{"formula": "zirconium dioxide (ZrO2)", "sg": "P4_2/nmc, no. 137", "xc": "DFT (PBEsol)", "wavenumber of the lowest-lying optical phonon at the Brillouin zone centre (negative if imaginary) [cm-1]": 117.5}
{"formula": "bismuth sodium titanate (NaBiTi2O6)", "sg": "R3, no. 146", "case": "uniaxially strained by +1.6% along [0001], zero transverse strain", "xc": "DFT (PBEsol)", "wavenumber of the lowest-lying optical phonon at the Brillouin zone centre (negative if imaginary) [cm-1]": 98.82, "average high-frequency dielectric constant": 6.514, "directionally averaged long-wavelength refractive index": 2.552, "extraordinary minus ordinary refractive index": -0.235, "measured": "Na0.5Bi0.5TiO3 (alloy, R3c): refractive index 2.346 (film, at 2066 nm, ellipsometry)"}
{"formula": "ordered W0.5Mo0.5", "sg": "Cmmm, no. 65", "case": "-3% equibiaxial strain in (001)", "xc": "PET-OMat-S (machine-learned potential)", "wavenumber of the lowest-lying optical phonon at the Brillouin zone centre (negative if imaginary) [cm-1]": 138.3}
{"formula": "α-sodium disulfide", "case": "2 GPa", "xc": "PET-OMAD-S (machine-learned potential)", "wavenumber of the lowest-lying optical phonon at the Brillouin zone centre (negative if imaginary) [cm-1]": 62.13}
{"formula": "BiSbSeTe2", "sg": "R3m", "xc": "PBE+D3(BJ)", "wavenumber of the lowest-lying optical phonon at the Brillouin zone centre (negative if imaginary) [cm-1]": 45.40}
{"formula": "Hg2Zn2TeSe3", "sg": "Fmm2", "case": "on the lattice of Cd2Zn2TeSe3", "xc": "DFT (PBE)", "wavenumber of the lowest-lying optical phonon at the Brillouin zone centre (negative if imaginary) [cm-1]": 26.89}
{"formula": "InGaZnO4", "sg": "R3m", "case": "+2.4% biaxial strain in the (0001) plane, other dimensions held", "xc": "DFT (PBEsol)", "wavenumber of the lowest-lying optical phonon at the Brillouin zone centre (negative if imaginary) [cm-1]": 88.03}
{"formula": "In3GaAl2Sb6", "sg": "P-4m2", "case": "+2% biaxial strain in the (001) plane", "xc": "DFT (r2SCAN)", "wavenumber of the lowest-lying optical phonon at the Brillouin zone centre (negative if imaginary) [cm-1]": 32.08}